Computed values

rutile GeO2 (P42/mnm) by revTPSS -> incompressibility 235 GPa; vs expt.: bulk modulus = 257.6 GPa (rutile structure, 298 K, adiabatic)
cubic NdB6 (Pm-3m, No. 221) by optB88-vdW -> incompressibility 176 GPa; vs expt.: bulk modulus = 205 GPa (single crystal, 200 K, ultrasonic)
CsCl-type LaAg (Pm-3m, No. 221) by vdW-DF-cx -> incompressibility 59 GPa; vs expt.: bulk modulus = 48.9 GPa (270 K, from measured elastic constants)
monoclinic KPb2Cl5 (P21/c, No. 14) by MS2 (remark: it relaxed far from the starting structure) -> incompressibility 24 GPa
cubic Y3Fe5O12 (Ia-3d, No. 230) by r2SCAN -> incompressibility 165 GPa; vs expt.: bulk modulus = 163.97 GPa (garnet, cubic, 293 K, adiabatic, from single-crystal elastic constants, ultrasonic pulse)
tephroite (Mn2SiO4) by r2SCAN+U -> incompressibility 129 GPa; vs expt.: bulk modulus = 131 GPa (olivine)
FeAl (Pm-3m) by rVV10 -> incompressibility 179 GPa; vs expt.: bulk modulus = 152 GPa (B2)
MgIn2S4 (Imma) by HSE06 -> incompressibility 75 GPa
filled skutterudite PrFe4P12 by AM05 -> incompressibility 177 GPa
fcc Pd by LAK -> incompressibility 128 GPa; vs expt.: bulk modulus = 189 GPa (isothermal)
monoclinic NiSO4·H2O (C2/c, No. 15) by PBEsol, Reuss's bound at 300 K, on the crystal relaxed again in that -> incompressibility 61 GPa; vs expt.: bulk modulus = 63.4 GPa (single crystal, single-crystal XRD in a diamond-anvil cell to 2.3 GPa)
rhombohedral CuSiO3·H2O (R-3, No. 148) by RPBE -> incompressibility 80 GPa